First-principles data

compound	symmetry	method	atomic volume [Å^3/atom]	measured
rock-salt LaTe	Fm-3m	PBE+D3	33.3	volume 33.11 Å³/atom (diffraction)